DFT results

Q: What does PET-MAD-S 1.6 (machine-learned potential) give for the (100) surface plane of Pd₂SrSb (Pnma) (film thickness 11.6 Å)?
A: The surface energy γ is 0.98 J/m^2.

Task: estimate the revTPSS result for aluminium vanadate (Cmcm).
Answer: hole effective mass m_h* harmonically averaged over directions 1.866 mₑ

Task: estimate the PET-OMat-S (machine-learned potential) result for CoFe₆ (R3̄m).
Answer: shear modulus (VRH average) 85.82 GPa, polycrystalline Young's modulus (Hill) 216.5 GPa, elastic stiffness constant C11 278.9 GPa, elastic stiffness constant C12 95.50 GPa, elastic stiffness constant C13 79.14 GPa and elastic stiffness constant C33 293.6 GPa

Task: estimate the r²SCAN+D3(BJ)-ATM result for the (101̄0) surface plane of Zr₂Hf (P6/mmm) (film thickness 8.6 Å).
Answer: surface energy γ 2.31 J/m^2

Q: What does TASK give for silver at the gold position in Au₂Pd₉Zr (P4/mmm) (sublattice concentration 1/4)?
A: The density of states N(E) averaged over approximately E_F ± 0.4 eV is 0.742 states/eV per atom.

Q: What does PBEsol give for Ru₂MnNb (C2/m)?
A: The unit cell dimension a is 5.983 Å, the length of lattice vector b is 5.981 Å, the lattice parameter c is 3.183 Å, the ρ is 10.21 g/cm^3, the average nearest-neighbor distance ⟨d_NN⟩ is 2.647 Å and the avg. distance from Nb to its 8 NNs is 2.647 Å.

Task: estimate the r2SCAN result for beta-iron disilicide.
Answer: unit cell dimension a 9.815 Å, length of lattice vector b 7.704 Å and lattice parameter c 7.755 Å
Measurements on it find a = 9.879, b = 7.799, c = 7.839 Å (on the paper's own axes).

Task: estimate the r2SCAN result for lead at the aluminum position (site 1 of 4) in Al₄Ga₄N₇P (Pm) (sublattice concentration 1/8).
Answer: unit cell dimension a 5.626 Å, length of lattice vector b 3.285 Å, lattice parameter c 10.72 Å, mean distance between the dopant and its 3 nearest neighbours 2.270 Å and ΔV/V (per-atom volumes) 3.698 %

Task: estimate the r²SCAN+rVV10 result for a neutral palladium-on-selenium antisite in a sheet of palladium selenite (relative to the pure elements, supercell of 40 atoms).
Answer: defect formation enthalpy ΔH_f 3.42 eV

Q: What does PBEsol give for tellurium at the sulfur position (next to 2 Cd and 2 Zn) in ordered Cd₀.₅Zn₀.₅S (I4̄m2) (sublattice concentration 1/16)?
A: The ΔE_sub is 1.05 eV.

Task: estimate the r2SCAN result for the (001) surface plane of Bi₂Mg (C2/m) (film thickness 8.6 Å).
Answer: vacuum work function 4.23 eV

Q: What does SOGGA give for YSc2Ir3 (P4/mmm) (remark: doubtful: it includes the strain energy of another functional's geometry)?
A: The ΔE_f is -0.84 eV per atom.